{"compound": "tetragonal SrTiO3", "space_group": "I4/mcm", "experimental value": "band gap = 3.26 eV (perovskite, single crystal, 3 K, optical absorption)", "method": "GGA-PBE", "calculated E_gap [eV]": 1.99}
{"compound": "S8Sn3Ti", "space_group": "P-3m1", "method": "r2SCAN+rVV10", "calculated E_gap [eV]": 0.62}
{"compound": "alpha-pentatantalum trisilicide", "space_group": "I4/mcm", "system": "(001) in-plane biaxial strain of +1.6%", "method": "GGA-PBEsol", "density of states within about 0.4 eV of the Fermi energy [states/eV per atom]": 0.383, "strain energy [meV atom⁻¹]": 10.56, "mean in-plane stress σ_∥ (positive = tensile) [GPa]": 6.654}
{"compound": "TlBr", "system": "sheet, +1.6% biaxial strain in its plane", "method": "PET-OMAD-S (machine-learned potential)", "strain energy [meV atom⁻¹]": 2.493, "average in-plane stress (tensile positive) [N/m]": 0.457}
{"compound": "ordered PtGe0.25Si0.75", "space_group": "Pm", "system": "ε_biax = +1% in the (001) plane, all other strains zero", "method": "GGA-PBE", "density of states within about 0.2 eV of the Fermi energy [states/eV per atom]": 0.254, "strain energy [meV atom⁻¹]": 3.404, "mean in-plane stress σ_∥ (positive = tensile) [GPa]": 3.384}
{"compound": "Ba2TiPbO6", "space_group": "P4/mmm", "method": "SevenNet-0 (machine-learned potential)", "bulk modulus B_0 [GPa]": 121}
{"compound": "RhTi", "space_group": "P4/mmm", "system": "(001) in-plane biaxial strain of +2.4%", "method": "rSCAN", "density of states within about 0.2 eV of the Fermi energy [states/eV per atom]": 1.196, "mean Fermi speed [10⁵ m/s]": 3.657}
{"compound": "Al2CoRu", "space_group": "P4/mmm", "method": "revPBE", "C13 [GPa]": 125.8, "C33 [GPa]": 303.5, "C44 [GPa]": 124.1, "isotropic Poisson ratio (VRH)": 0.251, "polycrystalline longitudinal sound velocity [km/s]": 6.829, "shear sound speed (polycrystalline) [km/s]": 3.936}
{"compound": "Zn2SO4", "space_group": "P2/c", "system": "+1.5% biaxial strain in the (001) plane, other dimensions held", "method": "PBE+D3(BJ)", "average distance from each atom to its closest neighbor [Å]": 1.669, "shortest O nearest-neighbour distance [Å]": 1.478, "longest O–neighbour distance in the first coordination sphere [Å]": 1.512}
{"compound": "AlNbRuTi", "space_group": "F-43m", "system": "at a pressure of 5 GPa", "method": "rev-vdW-DF2", "density of states within about 0.2 eV of the Fermi energy [states/eV per atom]": 1.262, "mean Fermi speed [10⁵ m/s]": 2.554}
{"compound": "GeO8SiZn4", "space_group": "I-4", "method": "SevenNet-l3i5 (machine-learned potential)", "average volume per atom [A^3/atom]": 12.2}
{"compound": "ordered Mg0.25Zn0.75O", "space_group": "Pmm2", "system": "(001) in-plane biaxial strain of -3%", "method": "GGA-PBEsol", "a-axis length [Å]": 3.138, "lattice parameter b [Å]": 6.258, "c-axis lattice parameter [Å]": 4.740, "mass density [g cm⁻³]": 5.073, "average distance from each atom to its closest neighbor [Å]": 1.960, "shortest O nearest-neighbour distance [Å]": 1.949}
{"compound": "SnSi3Se8", "space_group": "P-4", "method": "GGA-PBEsol", "average volume per atom [A^3/atom]": 26.8}
{"compound": "CdTm", "space_group": "Pm-3m", "experimental value": "volume = 24.21 Å³/atom (diffraction)", "method": "PBE+D3+U", "average volume per atom [A^3/atom]": 26.1}
{"compound": "AuCu3Sn4", "space_group": "P2/m", "system": "ε_biax = +1.5% in the (001) plane, all other strains zero", "method": "WC", "calculated E_gap [eV]": 0.00}
{"compound": "GaSSeTl", "space_group": "P-6m2", "method": "rVV10", "VRH shear modulus G [GPa]": 13.77, "Young's modulus (Voigt–Reuss–Hill average) [GPa]": 35.76, "C11 [GPa]": 65.77, "C12 [GPa]": 21.27, "C13 [GPa]": 14.11, "C33 [GPa]": 43.01}
{"compound": "AsSbSTe2", "system": "sheet", "method": "SevenNet-l3i5+D3(BJ) (machine-learned potential)", "remark": "without LO-TO splitting", "top zone-centre optical mode [cm^-1]": 271}
{"compound": "MgPbS3Zn", "space_group": "Imm2", "method": "PBE0@PBE", "calculated smallest direct gap [eV]": 2.982}
{"compound": "Hf2TiCN2", "space_group": "Imm2", "system": "on the lattice of Hf2ZrCN2", "method": "GGA-PBE", "density of states within about 0.2 eV of the Fermi energy [states/eV per atom]": 0.351}
{"compound": "CCrNNb", "space_group": "P3m1", "method": "GGA-PBE", "calculated E_gap [eV]": 0.00}
{"compound": "HfS8Ti2V", "space_group": "P2", "method": "GGA-PBE", "average volume per atom [A^3/atom]": 21.4}
{"compound": "GaGe2SbTe5", "space_group": "P3m1", "method": "rev-vdW-DF2", "a-axis length [Å]": 4.200, "c-axis lattice parameter [Å]": 16.66, "mass density [g cm⁻³]": 6.359, "average distance from each atom to its closest neighbor [Å]": 2.928}
{"compound": "KNdTe2", "space_group": "R-3m", "experimental value": "a = 4.578, c = 24.439 Å (diffraction)", "method": "GGA-PBEsol", "mass density [g cm⁻³]": 5.015, "average distance from each atom to its closest neighbor [Å]": 3.234, "a-axis length [Å]": 4.565, "c-axis lattice parameter [Å]": 24.13, "average of the 6 shortest interatomic distances from the K site [Å]": 3.504}
{"compound": "PdPtTe2", "space_group": "P-3m1", "system": "[1-100] axis strained uniaxially by -1.2%", "method": "GGA-PBEsol", "average volume per atom [A^3/atom]": 21.1}